Calculated properties

## Ga5PSb4 (Imm2), (100) surface, 8.5 Å film
HSE12 results
calculated E_gap: 1.52 eV

## Na2CdBr4 (Cmmm)
DD-r2SCANH results
calculated E_gap: 5.93 eV

## Co5Pd2 (C2/m), (001) facet, 15.1 Å film
HSE06 results
calculated E_gap: 0.00 eV

## TaAlB (Cmcm)
PBEsol results
calculated E_gap: 0.00 eV

## Mg4CuO5 (I4/mmm), (110) facet, 8.4 Å film
PBEsol results
calculated E_gap: 0.00 eV

## Pb2GeBr6 (P-31m), two-dimensional (2D) nanosheet, 4 layers
HSE03 results
calculated E_gap: 2.84 eV

## SrCaSi4 (P-3m1), (11-20) surface, 3.9 Å film
HSE06 results
calculated E_gap: 0.37 eV

## AgCuIn2Se2Te2 (C2)
HSE12 results
calculated E_gap: 1.12 eV

## ScV2 (I4/mmm), (110) facet, 6.7 Å film
PBEsol results
calculated E_gap: 0.00 eV

## NaBeP (P4/nmm), (100) facet, 5.6 Å film
r2SCAN results
calculated E_gap: 1.10 eV

## thallium monobromide (P6_3/mmc), (10-10) facet, 11.6 Å film
GW (G₀W₀@r2SCAN) results
calculated E_gap: 4.45 eV
measured: bulk TlBr (CsCl type, Pm-3m): band gap 2.68 eV (indirect)

## Mo5Al (C2/m)
HISS results
calculated E_gap: 0.00 eV

## palladium(II) selenite (C2/m), two-dimensional (2D) nanosheet, 1 layer
HISS results
calculated E_gap: 2.99 eV
measured: PdSeO3 (P21/m): optical gap 2.71 eV (nanostructure, 2 layers, UV-vis absorption)

## GeHfO3 (R3m), (11-20) surface, 8.6 Å film
sX-LDA results
calculated E_gap: 3.61 eV

## platinum monoboride (I4/mmm), (100) facet, 7.6 Å film
HSE06 results
calculated E_gap: 0.00 eV

## Ti2In2N (R-3m), (11-20) surface, 7.8 Å film
HSE06 results
calculated E_gap: 0.00 eV